compound; symmetry; system; functional; remark; result; experiment
CdGa2Se4; C2; -; DFT-LDA; -; calculated band gap 1.35 eV; CdGa2Se4 (I-4): band gap 2.47 eV (powder, 295 K, diffuse reflectance)
MgCdZn2O4; Amm2; -; DFT (PBE); -; "shear modulus (Hill average) 29.18 GPa; Young's modulus (Hill average) 80.05 GPa"; -
bcc Mo (111) surface; -; 7.2 Å thick; SCAN; doubtful: it includes the strain energy of another functional's geometry; surface energy 3.31 J/m2; Mo (bcc, Im-3m): mean surface energy 2.2 J/m²
CuNi3Sn2; -; (001) film, about 13 Å thick ({001} on the underlying tetragonal axes), with In for the outermost Sn; DFT-LDA; -; density of states within about 0.2 eV of the Fermi level 0.647 states/eV per atom; -
SnSiGe2; Cm, No. 8; -; PET-OMAD-S (machine-learned potential); -; volume 24.5 Å³/atom; -
hexagonal HfB2; -; -; DFT (PBEsol); -; volume 9.8 Å³/atom; volume 9.90 Å³/atom (diffraction)
GaInS2; P63mc, No. 186; -; PBE+D3; -; hole mass (harmonic mean over directions) 0.309 m_e; -
matlockite-type BiOBr; -; two-dimensional crystal, number of layers: 1; optB86b-vdW; -; ionization potential 7.40 eV; BiOBr (P4/nmm): ionisation energy 5.94 eV (as-prepared powder, UPS)
Ga2PAs (11-20) surface; P3m1, No. 156; 3.9 Å thick; PBE+D4; -; ionization potential 5.55 eV; -
ScCsBr2Cl; Cmmm, No. 65; neutral Sc-site vacancy (V_Sc), biaxially strained by +2.25% in the (110) plane, supercell of 30 atoms, pure-element chemical potentials; MACE-MPA-0 (machine-learned potential); -; formation energy -1.88 eV; -
Al4Ni; R-3m, No. 166; neutral Ni-site vacancy (V_Ni), simulation box of 35 atoms; DFT (PBE); -; "mean outward shift of the defect site's first shell of neighbours -0.094 Å; largest shift of a host atom 0.101 Å"; -
Ni4As3Bi (100) surface; Imm2, No. 44; 9.2 Å thick; r2SCAN meta-GGA; -; density of states within about 0.2 eV of the Fermi level 0.428 states/eV per atom; -
Ga3Se2S; -; two-dimensional crystal; DFT (PBE); -; "lattice constant a 3.761 Å; lattice constant b 19.52 Å; mean distance to the nearest neighbour 2.434 Å; height between the outermost atoms 4.934 Å; mean distance from Ga to its 4 nearest neighbours 2.463 Å"; -
NaO3Cl (001) surface; P21/m, No. 11; 18.7 Å thick; vdW-DF-C09; -; electron affinity 2.03 eV; -
Mn3Cd2Te5 (11-20) surface; R3m, No. 160; 9.0 Å thick; DFT (PBEsol); not the ground state; "mean distance to the nearest neighbour 2.683 Å; distance between the film's outermost nuclei 7.388 Å; shortest distance between two atoms 2.643 Å"; -
CoNaF4 (010) surface; Cmmm, No. 65; 14.2 Å thick; PBEsol+U; -; ionization potential 8.52 eV; -